{"compound": "monoclinic Be2BiSb3Si2", "space_group": "C2, No. 5", "method": "r2SCAN", "E_f [eV/atom]": 0.1}
{"compound": "CuIn3Sb2Te2", "space_group": "P-4m2", "method": "PET-OMAD-S (machine-learned potential)", "elastic modulus C44 [GPa]": 26.29, "VRH Poisson's ratio": 0.313, "aggregate compressional wave velocity VP [km s⁻¹]": 3.477, "speed of sound (shear waves, polycrystal) [km s⁻¹]": 1.814, "Debye temperature from elastic constants [K]": 190.0}
{"compound": "orthorhombic CaGaPt2Sr", "space_group": "Imm2, No. 44", "method": "HSEsol", "remark": "without LO-TO splitting", "ω_max(Γ) [cm⁻¹]": 221}
{"compound": "trigonal BiCaHZn", "space_group": "P3m1, No. 156", "method": "PBEsol", "volume per atom [A^3/atom]": 20}
{"compound": "rhombohedral F (fluorine)", "space_group": "R-3m, No. 166", "method": "LDA", "remark": "without LO-TO splitting", "ω_max(Γ) [cm⁻¹]": 990}
{"compound": "tetragonal Ga2GeTe", "space_group": "I-42d, No. 122", "system": "under 4 GPa pressure", "method": "PBEsol", "volume per atom [A^3/atom]": 25}
{"compound": "triclinic Br2NbTe2", "space_group": "P-1, No. 2", "system": "+4.5% biaxial (001) strain at constant perpendicular cell length", "method": "HSE06+D3(BJ)", "calculated lowest direct band-gap energy E_dir [eV]": 1.245}
{"compound": "monoclinic O8P2SnSr", "space_group": "C2/m, No. 12", "method": "MACE-MPA-0 (machine-learned potential)", "E_f [eV/atom]": -2.5}
{"compound": "orthorhombic osmium diboride", "space_group": "Pmmn, No. 59", "system": "under 3 GPa pressure", "method": "PET-OMat-S (machine-learned potential)", "volume per atom [A^3/atom]": 9, "experimental value": "OsB2 (Pmmn) at ambient pressure: volume 9.18 Å³/atom (diffraction)"}
{"compound": "tetragonal PPt3Y", "space_group": "P4mm, No. 99", "method": "r2SCAN", "a [Å]": 3.975, "c lattice constant [Å]": 5.488, "ρ [g/cm3]": 13.50, "average nearest-neighbor distance ⟨dNN⟩ [Å]": 2.428}
{"compound": "rutile germanium dioxide", "system": "+1% (110) biaxial strain", "method": "PET-OMAD-S (machine-learned potential)", "strain-induced change in total energy [meV per atom]": 3.635, "average in-plane normal stress (+ tensile, − compressive) [GPa]": 6.045}
{"compound": "Mo2PtNi", "space_group": "P4/mmm", "method": "PET-OMat-S (machine-learned potential)", "volume per atom [A^3/atom]": 14}
{"compound": "tetragonal Cu4Fe3Ga", "space_group": "P4/mmm, No. 123", "system": "in the Fe3Co4Ga lattice", "method": "PBEsol", "calculated VBM–CBM gap [eV]": 0.0}
{"compound": "rhombohedral AgBa2Sb", "space_group": "R3m, No. 160", "method": "r2SCAN", "effective mass of electrons [mₑ]": 0.43}
{"compound": "tetragonal CaCuO2", "space_group": "P4/mmm, No. 123", "system": "uniaxially strained by +2% along [100]", "method": "PBEsol", "remark": "without LO-TO splitting", "ω_max(Γ) [cm⁻¹]": 627, "experimental value": "CaCuO2 (infinite-layer, P4/mmm): highest zone-centre phonon 573 cm⁻¹ (film, 300 K, infrared reflectivity)"}
{"compound": "trigonal Cu3Sc2Zn", "space_group": "P-3m1, No. 164", "method": "SG4", "E_f [eV/atom]": -0.2}
{"compound": "trigonal MoSSe3Ti", "space_group": "P3m1, No. 156", "method": "LDA", "E_f [eV/atom]": -1.0}
{"compound": "monoclinic ordered Cs0.5KRb0.5AuP", "space_group": "Pm, No. 6", "method": "DD-RSH-CAM", "calculated VBM–CBM gap [eV]": 1.9}
{"compound": "monoclinic ordered Si0.5Ge0.375Sn0.125", "space_group": "Cm, No. 8", "system": "-1% (001) biaxial strain", "method": "PBEsol", "remark": "without LO-TO splitting", "ω_max(Γ) [cm⁻¹]": 494}
{"compound": "AgGa2BiTe2", "space_group": "I-4m2", "method": "SevenNet-0 (machine-learned potential)", "GH [GPa]": 10.76, "Young's modulus (Voigt–Reuss–Hill average) [GPa]": 29.33, "elastic modulus C11 [GPa]": 52.47, "elastic modulus C12 [GPa]": 23.21, "elastic modulus C13 [GPa]": 30.66, "elastic modulus C33 [GPa]": 47.17}
{"compound": "orthorhombic BaMg2O3", "space_group": "Immm, No. 71", "method": "evGW0@PBEsol", "calculated VBM–CBM gap [eV]": 5.2}
{"compound": "pyrite-type ruthenium dioxide", "method": "LDA", "electronic DOS in a window of about ±0.4 eV centered on the Fermi energy [states/eV per atom]": 0.554}
{"compound": "monoclinic ordered PbCdSe0.5S0.5Te", "space_group": "Pm, No. 6", "method": "LDA", "E_f [eV/atom]": -0.4}
{"compound": "orthorhombic GaLaOSe2", "space_group": "Pbcm, No. 57", "method": "r2SCAN", "one-third of the trace of the high-frequency dielectric tensor": 7.301, "polarization-averaged long-wavelength refractive index": 2.702}